DFT results

[DD-RSH-CAM] ordered In0.25Ga0.5Al0.25P [Pmm2, orthorhombic]: computed minimum direct band gap = 2.336 eV
[PBEsol] wolframite-type scandium orthotantalate [P2/c, monoclinic], uniaxial [010] strain of -2%: computed minimum direct band gap = 4.119 eV
[PBEsol] As2AuCs4Cu [C2/m, monoclinic], P = 4 GPa: computed minimum direct band gap = 0.713 eV
[TM] Cs2I4Se [I4/mmm, tetragonal]: computed minimum direct band gap = 1.742 eV
[HSE06] ClCsF6 [R-3m, rhombohedral], uniaxial [11-20] strain of +2%: computed minimum direct band gap = 4.742 eV
[TASK] ordered Mg0.5Zn0.5O [R3m, rhombohedral], uniaxial [11-20] strain of -4.5%: computed minimum direct band gap = 3.193 eV [experimental value: Mg0.5Zn0.5O (alloy, P63mc): band gap = 4.5 eV (film)]
[PBEsol] Br2Cl2GeNa2 [Cmmm, orthorhombic], +3% axial strain along [010] at fixed cross-section: computed minimum direct band gap = 2.947 eV
[HISS+SOC] chalcopyrite BCuSe2 [I-42d, tetragonal], biaxial ε_∥ = -1.5%, (100) plane: computed minimum direct band gap = 2.592 eV, energy difference ΔE with respect to the unstrained lattice = 3.885 meV/atom, average in-plane stress (tensile positive) = -2.499 GPa
[PBEsol] Be2Cd2HgSe5 [R3m, rhombohedral]: computed minimum direct band gap = 0.260 eV
[PBEsol0] B1 burnt lime: computed minimum direct band gap = 6.389 eV [experimental value: smallest direct gap = 6.88 eV (NaCl type, single crystal, 2 K, direct gap at X point)]
[HSE06] alpha-quartz SiO2 [P3221], -2% biaxial strain in the (0001) plane: computed minimum direct band gap = 8.207 eV [experimental value: unstrained SiO2 (P42/mnm): optical gap = 8.75 eV (single crystal, 290 K, optical absorption threshold)]
[HISS] ordered Ge0.2Si0.8 [I-4m2, tetragonal]: computed minimum direct band gap = 1.315 eV
[r2SCANh] CaCdS4Zn2 [Amm2, orthorhombic], uniaxial [100] strain of +0.75%: computed minimum direct band gap = 2.812 eV
[DD-RSH-CAM+SOC] MgHgZn2S4 [R3m]: computed minimum direct band gap = 2.446 eV
[HSE06] CsLiZn2P2 [P-3m1]: computed minimum direct band gap = 1.945 eV
[LAK] CdGa2GeAs4 [I-42m], on the lattice of CdGa2SnAs4: computed minimum direct band gap = 0.413 eV
[HSE06] Ba3O7Ti2 [Fmm2, orthorhombic], uniaxial [010] strain of -2.25%: computed minimum direct band gap = 4.185 eV
[r2SCAN] ordered Si0.5Ge0.5 [P3m1, trigonal]: computed minimum direct band gap = 1.029 eV
[Hartree-Fock] AlCdPS [R3m, rhombohedral]: computed minimum direct band gap = 8.985 eV
[HSE06] AlAsHNa [P6_3mc, hexagonal]: computed minimum direct band gap = 3.350 eV
[LDA] Al3GaIn3P7 [R3m, rhombohedral]: computed minimum direct band gap = 0.817 eV
[evGW@r2SCAN] LiN3 (lithium azide) [C2/m, monoclinic]: computed minimum direct band gap = 8.527 eV
[HSE06] ordered Cs0.25K0.75Cl [Cmmm, orthorhombic], biaxial ε_∥ = +4.5%, (010) plane: computed minimum direct band gap = 5.963 eV, energy difference ΔE with respect to the unstrained lattice = 13.92 meV/atom, average in-plane stress (tensile positive) = 1.237 GPa
[LAK] ordered In0.5Ga0.5N [R-3m, rhombohedral], P = 3 GPa: computed minimum direct band gap = 1.572 eV [experimental value: In0.5Ga0.5N (alloy, wurtzite, P63mc): band gap = 1.75 eV (film, 295 K, optical absorption)]